DFT results

[LDA] SbBN2 [P-6m2] (remark: without LO-TO splitting): highest zone-center phonon = 830 cm⁻¹
[PET-OMAD-S (machine-learned potential)] rock-salt yttrium monoselenide: volume = 23 Å³ per atom; vs lab value: volume = 23.19 Å³/atom (diffraction)
[PBEsol] K2HgO2 [I4/mmm], +0.5% uniaxial strain along [110]: lowest optical phonon at the zone centre (negative if imaginary) = 80.08 cm⁻¹, mean electronic relative permittivity = 3.157, long-wavelength refractive index (mean over directions) = 1.777
[GFN1-xTB (tight binding)] ordered W0.5Mo0.5SSe [P-6m2] (remark: doubtful: it relaxed to a cell whose proportions differ from the given one's by over 8%): calculated smallest direct gap = 0.521 eV; vs lab value: W0.5Mo0.5SSe (alloy, P63/mmc): optical gap = 1.74 eV (nanostructure, UV-Vis absorbance)
[PBEsol] ordered YTa0.5Nb0.5O4 [C2]: volume = 12 Å³ per atom
[mBJ] CsInP2S6 [Imm2]: calculated smallest direct gap = 1.927 eV
[SevenNet-l3i5 (machine-learned potential)] α-cesium lead bromide, -0.8% uniaxial deformation along [111]: lowest optical phonon at the zone centre (negative if imaginary) = 13.19 cm⁻¹
[PBEsol] ordered K0.5Rb0.5YCdAs2 [Cm], +1.5% biaxial strain parallel to (001): lattice constant a = 15.20 Å, lattice constant b = 4.188 Å, lattice constant c = 8.437 Å, density = 5.114 g/cm³, mean distance to the nearest neighbour = 2.875 Å, shortest distance from Rb to its first shell of neighbours = 3.337 Å